Computed values

When LiLaCe2N4 (Cmcm) is calculated with DFT-r2SCAN, the formation energy per atom is -1.5 eV atom⁻¹.
When UCaCsBr6 (P-31c) is calculated with DFT-HSE06, the calculated bandgap is 3.3 eV.
We ran DFT-r2SCAN on InMg4Sr2Ge3 (P-4m2) and found that its average Bader volume of Sr is 21.3 Å3, its average Bader volume of Mg is 7.7 Å3, its average Bader volume of In is 37.7 Å3 and its average Bader volume of Ge is 44.0 Å3.
We ran DFT-r2SCAN on InPt4Dy (F-43m) and found that its 5d-projected local density of states at the Fermi level per eV per dysprosium atom is 0.32, its 5d-projected local density of states at the Fermi level per eV per platinum atom is 0.46, its 5s-projected local density of states at the Fermi level per eV per indium atom is 0.057 and its 5p-projected local density of states at the Fermi level per eV per indium atom is 0.62.
We ran r2SCAN + spin-orbit coupling on ZnCe2BaN4 (Cmcm) and found that its valence-band spin splitting is 0.00 meV, its valence-band linear Rashba/Dresselhaus spin-splitting coefficient is 0.00 eV Å, its spin splitting of the conduction band is 0.00 meV and its conduction band spin splitting parameter αc is 0.00 eV Å.
When CoZr2P (P21/m) is calculated with DFT-r2SCAN, the elastic constant C44 is 102 GPa, the elastic constant C55 is 85.3 GPa, the elastic constant C66 is 102 GPa, the elastic constant C15 is -2.8 GPa, the elastic constant C25 is 5.0 GPa and the elastic constant C35 is -13.7 GPa.
When GdLiNa2I6 (C2) is calculated with r2SCAN+rVV10, the average Bader volume of Na is 9.9 Å3, the average Bader volume of Li is 4.3 Å3, the average Bader volume of Gd is 18.2 Å3 and the average Bader volume of I is 52.8 Å3.
When indium(I) sulfide (P31m) is calculated with r2SCAN+rVV10, the average Bader charge of In is 0.54 e and the average Bader charge of S is -1.07 e.
When ZnMg2AsN (P4/mmm) is calculated with DFT-r2SCAN, the E_above_hull is 89 meV atom⁻¹, the E_coh per atom is 3.10 eV atom⁻¹ and the ρ is 4.65 g cm⁻³.
In experiments on C6H6I2N2O (P-1), the volume is 13.46 Å³/atom (293 K, diffraction). We ran r2SCAN+rVV10 on C6H6I2N2O (P-1) and found that its atomic volume is 13 Å³/atom.
When AlCo3La3 (Cmcm) is calculated with DFT-r2SCAN, the formation energy per atom is -0.1 eV atom⁻¹.
We ran r2SCAN+rVV10 on MgCd2ZnSe4 (I-4) and found that its n-type DOS effective mass is 0.14 m₀, its effective density of states for electrons at T = 300 K is 1.4e+18 per cm³, its energy offset of the second conduction band from the first is 1.64 eV, its hole effective mass mh* is 0.86 m₀, its valence-band density-of-states effective mass is 1.9 m₀ and its effective valence band density of states (300 K) is 6.5e+19 per cm³.